Simulation summary

## (C₄H₄N₂)(C₂I₂) (P1̄), (101̄) slab
r²SCAN+rVV10 results
surface energy: 0.21 J/m²

## CuAlSeS (I212121)
r2SCAN results
volume: 19.9 Å³ per atom

## Mn₃SiW₂ (P6₃/mmc)
r2SCAN results
net magnetic moment: 0.00 μB per atom

## Mo₁₁Ta₅ (Pm)
r2SCAN results
density: 12.50 g/cm³
energy above competing phases: 48 meV/atom
cohesive energy: 6.48 eV/atom
states at Fermi level: 0.44 per eV per atom

## Ge₃SbTe₅Tl (R3m)
HSE06 results
calculated band gap: 0.58 eV

## In₂O₅P (C2/m)
r2SCAN results
calculated band gap: 2.50 eV

## Mg2Sn2AsP3 (C2)
HSE06 results
calculated band gap: 1.92 eV

## antifluorite GeMg₂ (Fm3̄m)
r2SCAN results
volume: 21.5 Å³ per atom

## LuO₆OsSr₂ (P2₁/c)
r2SCAN results
volume: 13.4 Å³ per atom

## Al4(P2S6)3 (C2), (001) surface
r²SCAN+rVV10 results
surface energy: 0.14 J/m²

## CuSi₂Tb(150) slab (Cmcm)
r2SCAN results
surface energy: 1.14 J/m²

## Mg₂N₃P (Cmc2₁)
r²SCAN+rVV10 results
formation energy: -1.18 eV per atom

## thortveitite-type Ca2As2O7 (C2/m)
HSE06 results
calculated band gap: 5.71 eV

## Ni₃Te₄V (P3̄m1)
r2SCAN results
shear modulus: 34 GPa
Young's modulus: 86 GPa

## orthorhombic BaF₂ (Pnma)
r2SCAN results
volume: 17.9 Å³ per atom
experimental value: BaF2 (Fm-3m): volume 19.86 Å³/atom (diffraction)

## CrFeO₆Te (P4₂nm)
r2SCAN results
largest atomic moment: 3.90 μB
magnetisation: 0.25 T
lead of parallel spins over the best other order: -76 meV per magnetic atom

## diamond cubic Si (Fd-3m)
r2SCAN results
formation energy: 0.00 eV per atom

## B₂Mg₃Rh₅ (P4/mbm)
r2SCAN results
shear modulus: 82 GPa
Young's modulus: 211 GPa

## C6H2N2TeBr2 (P21/c)
HSE06 results
calculated band gap: 2.35 eV

## Al₂MgO₄ spinel(110) slab
r2SCAN results
surface energy: 2.06 J/m²
experimental value: Al2MgO4 (spinel, Fd-3m): mean surface energy 1.8 J/m² (surface enthalpy, derived indirectly, oxide melt solution calorimetry)

## K₂O₆S₃ (Pnma)
r2SCAN results
bulk modulus: 19 GPa

## N₄TiW₃ (Pm3̄m)
r2SCAN results
formation energy: -0.31 eV per atom

## ordered MgTe₀.₂₅Se₀.₇₅ (P4̄3m)
r²SCAN+rVV10 results
density: 3.45 g/cm³
cohesive energy: 3.56 eV/atom

## C₂Nb₂Zr (R3̄m)
r2SCAN results
density: 7.29 g/cm³
energy above competing phases: 3 meV/atom
cohesive energy: 7.51 eV/atom
states at Fermi level: 0.23 per eV per atom